RbSm2Ag3Se5 (Cmcm): calculated and measured properties

Volume. Calculations give 25.98 Å³/atom with r2SCAN+rVV10. Experiment gives 26.06 Å³/atom (diffraction).